BaLa2In2Se7 in Pbam / LAK / length of lattice vector a 12.454 Å / b lattice parameter 13.320 Å / unit cell dimension c 4.270 Å
ThSi in Pnma / optB86b-vdW / length of lattice vector a 7.945 Å / b lattice parameter 4.121 Å / unit cell dimension c 5.879 Å; vs experimental value: a = 7.88, b = 4.15, c = 5.89 Å (diffraction, on the paper's own axes)
Ca3WO6 in P21/c / vdW-DF2 / length of lattice vector a 5.635 Å / b lattice parameter 5.915 Å / unit cell dimension c 9.895 Å / interaxial angle β 124.43 degrees; vs experimental value: a = 5.54, b = 5.79 Å (powder XRD, on the paper's own axes)
Zn2In2S5 in R3m / LAK / length of lattice vector a 3.938 Å / unit cell dimension c 46.194 Å; vs experimental value: a = 3.85, c = 46.27 Å (diffraction)
dwornikite (NiSO4·H2O) / r2SCAN+D4 / length of lattice vector a 6.740 Å / b lattice parameter 7.630 Å / unit cell dimension c 7.358 Å / interaxial angle β 117.18 degrees; vs experimental value: a = 6.829, b = 7.605, c = 7.463 Å (monoclinic kieserite type (alpha), single crystal, 293 K, C2/c setting, single-crystal XRD, on the paper's own axes)
dimorphite (As4S3) in Pnma / OFR2 / length of lattice vector a 9.197 Å / b lattice parameter 7.956 Å / unit cell dimension c 10.249 Å; vs experimental value: a = 11.21, b = 9.9, c = 6.58 Å (diffraction, on the paper's own axes)
SrFe2As2 in I4/mmm / HSE06 / length of lattice vector a 3.993 Å / unit cell dimension c 13.010 Å; vs experimental value: a = 3.926, c = 12.375 Å (tetragonal ThCr2Si2 type, powder X-ray diffraction)
LuAu2 in I4/mmm / r2SCAN+D3 / length of lattice vector a 3.626 Å / unit cell dimension c 8.870 Å; vs experimental value: a = 3.623, c = 8.875 Å (MoSi2 type)
Ba(N3)2 in P21/m / r2SCAN0 / length of lattice vector a 5.439 Å / b lattice parameter 4.377 Å / unit cell dimension c 9.593 Å / interaxial angle β 99.21 degrees; vs experimental value: a = 5.448, b = 4.399, c = 9.613 Å (single crystal, single-crystal X-ray diffraction, on the paper's own axes)
C15 ScAl2 in Fd-3m / LAK / length of lattice vector a 7.571 Å; vs experimental value: a = 7.58 Å (powder XRD)
kieserite-type FeSO4·H2O / rVV10 / length of lattice vector a 7.044 Å / b lattice parameter 7.645 Å / unit cell dimension c 7.633 Å / interaxial angle β 116.34 degrees; vs experimental value: a = 7.086, b = 7.554, c = 7.78 Å (monoclinic kieserite type (alpha), single crystal, 293 K, C2/c setting, single-crystal XRD, on the paper's own axes)
TaFe2 in P63/mmc / PBEsol / length of lattice vector a 4.699 Å / unit cell dimension c 7.737 Å; vs experimental value: a = 4.81, c = 7.86 Å (C14)
CsCdInTe3 in C2/c / vdW-DF-cx / length of lattice vector a 12.535 Å / b lattice parameter 12.531 Å / unit cell dimension c 24.539 Å / interaxial angle β 97.36 degrees
C15 HfZn2 / BLYP / length of lattice vector a 7.460 Å; vs experimental value: a = 7.32 Å (diffraction)
rock salt NbC in Fm-3m / rev-vdW-DF2 / length of lattice vector a 4.474 Å; vs experimental value: a = 4.469 Å (diffraction)
Pb4V2O4(Se2O5)(SeO3)4 in Fdd2 / r2SCAN+D3 / length of lattice vector a 12.265 Å / b lattice parameter 24.684 Å / unit cell dimension c 12.956 Å; vs experimental value: a = 12.215, b = 25.029 Å (single crystal, 296 K, single-crystal X-ray diffraction, on the paper's own axes)